As measured, CdO4S (Pmn21) has a volume of 12.12 Å³/atom (diffraction). When alpha-CdO4S in #31 is calculated with AM05, the average volume per atom is 12.6 Å³ per atom. As measured, NiO3Ti (R-3) has a volume of 10.11 Å³/atom (diffraction). We ran LAK on ilmenite NiO3Ti in #148 and found that its average volume per atom is 10.3 Å³ per atom. As measured, HfPt (Pm-3m) has a volume of 16.85 Å³/atom (diffraction). When B33 HfPt in #63 is calculated with PBEsol, the average volume per atom is 18.3 Å³ per atom. Experiment gives As3Ir (Im-3) a volume of 18.97 Å³/atom (diffraction). We ran HSE06 on As3Ir in #204 and found that its average volume per atom is 19.0 Å³ per atom. In the lab, Pt2Tm (Fd-3m) shows a volume of 17.97 Å³/atom (diffraction). We ran optB88-vdW on cubic Laves phase Pt2Tm and found that its average volume per atom is 18.6 Å³ per atom. When As2Br3Cd4 (Pa-3) is measured, the volume is 27.95 Å³/atom (150 K, diffraction). We ran HSEsol on As2Br3Cd4 in #205 and found that its average volume per atom is 27.9 Å³ per atom. We ran r²SCAN+rVV10 on LuNi in #62 and found that its average volume per atom is 18.1 Å³ per atom. As measured, C3Cr7 (Pnma) has a volume of 9.63 Å³/atom (diffraction). When C3Cr7 in #62 is calculated with BEEF-vdW, the average volume per atom is 9.4 Å³ per atom. When KLuO8W2 (C2/c) is measured, the volume is 12.85 Å³/atom (293 K, diffraction). When KLuO8W2 in #15 is calculated with HSE06+D3, the average volume per atom is 12.6 Å³ per atom. As measured, Se2Sn (P-3m1) has a volume of 25.74 Å³/atom (diffraction). When CdI2-type Se2Sn is calculated with RPBE (remark: it relaxed far from the starting structure), the average volume per atom is 36.9 Å³ per atom. In experiments on Br3CsPb (Pnma), the volume is 39.83 Å³/atom (diffraction). We ran vdW-DF-cx on orthorhombic Br3CsPb and found that its average volume per atom is 39.3 Å³ per atom. In the lab, Ti2CS (P63/mmc) shows a volume of 12.49 Å³/atom (diffraction). When Ti2CS in P63/mmc is calculated with B3LYP, the average volume per atom is 12.7 Å³ per atom. Experimentally, In (I4/mmm) has a volume of 26.14 Å³/atom (diffraction). We ran revPBE on bct In and found that its average volume per atom is 28.4 Å³ per atom. Experimentally, Cs2Ge3MgSe8 (P212121) has a volume of 30.95 Å³/atom (293 K, diffraction). We ran MS2 on Cs2Ge3MgSe8 in #19 and found that its average volume per atom is 33.0 Å³ per atom. As measured, AsTm (Fm-3m) has a volume of 23.28 Å³/atom (diffraction). We ran OFR2 on rock salt AsTm and found that its average volume per atom is 22.8 Å³ per atom. In experiments on MnS (Fm-3m), the volume is 17.82 Å³/atom (diffraction). We ran optB86b-vdW on α-MnS in #225 and found that its average volume per atom is 16.3 Å³ per atom.